When MoTe₂ (P-6m2) is calculated with rev-vdW-DF2, the formation energy from the elements is -0.24 eV per atom. Experimentally, MoTe2 (P21/m) has a formation enthalpy of -84 kJ/mol (powder, 298.15 K, quoted from O'Hare and Hope).

When ordered Sc₄Pt₂CuZn₀.₅Cd₀.₅ (P2/m) (-2.4% biaxial strain in the (001) plane, other dimensions held) is calculated with HISS, the electronic DOS in a window of about ±0.4 eV centered on the Fermi energy is 0.410 states/eV per atom.

We ran WC on ordered Mg₀.₂₅Zn₀.₂₅Hg₀.₅Te (I-42m) and found that its calculated direct band gap is 0.549 eV.

We ran r2SCAN-L on YNiAu₄ (F-43m) and found that its cell volume per atom is 19.2 Å3/atom.

When Co₂NiAg₃ (P3m1) (+1% biaxial strain in the (0001) plane) is calculated with OFR2, the electronic DOS in a window of about ±0.2 eV centered on the Fermi energy is 0.877 states/eV per atom, the spin polarization P close to the Fermi level is -64.74 % and the maximum local spin moment is 1.867 μB.

When LaNiO3 (Imma) (-4.5% biaxial strain in the (001) plane, other dimensions held) is calculated with DFT (PBEsol), the electronic DOS in a window of about ±0.2 eV centered on the Fermi energy is 0.276 states/eV per atom, the E_strain is 70.31 meV per atom and the half-trace of the in-plane stress tensor (compression negative) is -25.39 GPa.

When Nb₂CoAl₃ (Cmmm) is calculated with MACE-MPA-0 (machine-learned potential), the shear modulus (VRH average) is 54.73 GPa, the VRH-averaged elastic modulus E is 147.7 GPa, the Poisson's ratio νH in the Hill approximation is 0.349, the vL (polycrystal) is 6.346 km s⁻¹, the polycrystalline transverse sound velocity is 3.055 km s⁻¹ and the Debye characteristic temperature from elastic data is 411.2 K.

When ordered AlP₀.₁₂₅As₀.₆₂₅Sb₀.₂₅ (R3m) is calculated with r2SCAN meta-GGA, the CBM effective mass is 0.35 m_0.

We ran HSE06 hybrid DFT on LaMgGa (P6₃/mmc) and found that its electronic DOS in a window of about ±0.2 eV centered on the Fermi energy is 0.378 states/eV per atom.

When TaNb3N4 (C2/m) is calculated with SCAN, the electronic DOS in a window of about ±0.4 eV centered on the Fermi energy is 0.194 states/eV per atom.

We ran DFT (PBEsol) on Ti₄CoCu (P4/mmm) and found that its mass per unit volume is 6.071 g/cm3, its average distance from each atom to its closest neighbor is 2.610 Å, its unit-cell parameter a is 2.927 Å, its cell parameter along the c axis is 10.02 Å and its mean Cu-site bond distance (CN = 12) is 2.758 Å.

When Co₆Ga₅Ge (Cmmm) (spins alternating (001) planes) is calculated with r2SCAN meta-GGA, the net magnetic moment μ is 0.00 μ_B/atom.

When B2 FeSi is calculated with r2SCAN meta-GGA, the electronic DOS in a window of about ±0.2 eV centered on the Fermi energy is 0.326 states/eV per atom and the average Fermi velocity is 1.711 10⁵ m/s.

When MgAg2SnTe4 (Ama2) is calculated with PET-MAD-S 1.6+D3(BJ) (machine-learned potential), the cell volume per atom is 33.0 Å3/atom.

We ran PBEsol+SOC on Cu₄CoSn₂S₇ (C2) (remark: not the ground state) and found that its net magnetic moment μ is 0.21 μ_B/atom.

We ran r2SCAN meta-GGA on NiPdIn₂ (Pmm2) and found that its formation energy from the elements is -0.33 eV per atom.

When Ta₃B₄ (Immm) (+0.75% uniaxial strain along [001]) is calculated with r2SCAN meta-GGA, the electronic DOS in a window of about ±0.2 eV centered on the Fermi energy is 0.249 states/eV per atom, the E_strain is 0.910 meV per atom and the uniaxial stress (tension positive) is 3.788 GPa.

When LuWN3 (R3c) is calculated with r2SCAN meta-GGA, the cell volume per atom is 12.1 Å3/atom.

When Ir₈Ni (I4/mmm) (+1.5% uniaxial strain along [100], other dimensions held) is calculated with PET-OMat-S (machine-learned potential), the E_strain is 5.382 meV per atom and the uniaxial stress (tension positive) is 7.850 GPa.

We ran DFT (PBEsol) on Fe₅CoRh₂ (P4/mmm) and found that its cell volume per atom is 12.1 Å3/atom.

We ran PET-OMat-S (machine-learned potential) on VRhCoIr (Pmmm) (+1.6% biaxial strain in the (001) plane) and found that its E_strain is 8.576 meV per atom and its half-trace of the in-plane stress tensor (compression negative) is 6.437 GPa.

When ordered Ba₃Mo₀.₅W₁.₅O₉ (R3) is calculated with r2SCAN meta-GGA, the unit-cell parameter a is 10.16 Å, the cell parameter along the c axis is 13.98 Å, the mass per unit volume is 7.015 g/cm3 and the average distance from each atom to its closest neighbor is 2.086 Å.

When HfSSe (P2) is calculated with rev-vdW-DF2 (remark: doubtful: it relaxed to a cell whose proportions differ from the given one's by over 8%), the formation energy from the elements is -1.15 eV per atom.

We ran r2SCAN+rVV10 on NbRu₂Ni₃Al₄ (P4mm) and found that its electronic DOS in a window of about ±0.2 eV centered on the Fermi energy is 0.543 states/eV per atom.